PBE run on orthorhombic Fe-Pt-Au-Ni compound FePtAuNi in No. 47 (remark: not the ground state) finished: atomic volume = 14 Å^3/atom
PET-OMat-S (machine-learned potential) run on tetragonal Fe-Pt-Pd compound Fe2PtPd9 in No. 123 finished: minimum optical phonon frequency ω_min at the Γ point (imaginary modes negative) = 69.28 1/cm
PBEsol run on monoclinic copper indium scandium oxide (Cu4In3ScO8) in No. 10, constrained to the Cu4In3GaO8 lattice (remark: doubtful) finished: reciprocal of the direction-averaged inverse hole effective mass = 2.795 mₑ
MACE-MPA-0 (machine-learned potential) run on monoclinic ordered Al0.25Ga0.75Sb0.75As0.25 in No. 8 finished: atomic volume = 28 Å^3/atom
PBE run on cubic Li-Cd-Pb compound Li2CdPb in No. 225 finished: DOS within ~0.2 eV of EF = 0.330 states/eV per atom, Fermi-surface average of vF = 10.70 10⁵ m/s
SevenNet-0+D3(BJ) (machine-learned potential) run on rhombohedral Li8GeO6 in No. 148 finished: minimum optical phonon frequency ω_min at the Γ point (imaginary modes negative) = 207.9 1/cm
MACE-MPA-0 (machine-learned potential) run on trigonal lead germanide (PbGe7) in No. 156 finished: atomic volume = 25 Å^3/atom
r2SCAN run on CaPb2 in P63/mmc, -3% biaxial strain in the (0001) plane, other dimensions held finished: mean NN distance = 3.223 Å, shortest Ca nearest-neighbour distance = 3.464 Å, distance from Ca to its farthest first-shell neighbor = 3.733 Å
PBEsol run on orthorhombic PbTlCl2Br in No. 51, under an applied pressure of 6 GPa finished: atomic volume = 25 Å^3/atom
WC run on ordered FeS0.5Te0.5, two-dimensional (2D) nanosheet, uniaxially strained in-plane by +4.8%, normal to a shortest lattice vector, remaining dimensions unchanged (remark: doubtful) finished: work function Φ = 4.4 eV
PBE+D3(BJ) run on rock-salt lithium chloride in No. 225 (remark: without LO-TO splitting) finished: highest optical phonon frequency at Γ = 215 1/cm [experimental value: LiCl (Fm-3m): highest zone-centre phonon = 201 cm⁻¹ (film, far-infrared transmission)]
PET-OMat-S+D3(BJ) (machine-learned potential) run on wurtzite aluminium antimonide in No. 186 finished: atomic volume = 29 Å^3/atom [experimental value: AlSb (F-43m): volume = 28.86 Å³/atom (diffraction)]
PBEsol run on HfSn3O8 in P2/m (remark: doubtful: it includes the strain energy of another functional's geometry) finished: heat of formation = -2.2 eV per atom
PBE+U run on monoclinic sodium cobalt fluoride (Na2CoF4) in No. 14 finished: atomic volume = 15 Å^3/atom
PBE run on orthorhombic zirconium(IV) oxide (ZrO2) in No. 29 finished: reciprocal of the direction-averaged inverse hole effective mass = 1.925 mₑ
SevenNet-l3i5+D3(BJ) (machine-learned potential) run on trigonal BeCd3Se2Te2 in No. 156 finished: atomic volume = 28 Å^3/atom